Computed values

Compound, Space group, System, measured, Functional, Result
LuMoO4, #2, -, -, r2SCAN+rVV10, "lowest optical vibration at Γ 109 cm⁻¹; highest vibration at Γ, with the longitudinal shift 848 cm⁻¹"
Cu2CdSiTe2Se2, #42, "temperature: 600, carriers: electrons, doping: 19", -, DFT (r2SCAN), "longitudinal modulus, as AMSET was given it 91 GPa"
GaC3NH12, #160, -, "volume 9.78 Å³/atom (150 K, diffraction)", r2SCAN+rVV10, volume 9 Å³ per atom
NdScCl3, C2/m, -, -, Boltzmann equation in r2SCAN+rVV10, "share of the lattice thermal conductivity that is tunnelling between modes at 300 K by the Boltzmann equation in r2SCAN 2.42 %; ratio of the best direction's lattice thermal conductivity to the worst's at 300 K by the Boltzmann equation in r2SCAN 6.27; lattice thermal conductivity in its worst direction at 300 K by the Boltzmann equation in r2SCAN 1.22 W/(m K); mean width of the phonons, as a share of their frequency, at 300 K by the Boltzmann equation in r2SCAN 1.43 %; mean lattice thermal conductivity in r2SCAN with dispersion forces at 300 K 4.2 W/(m K)"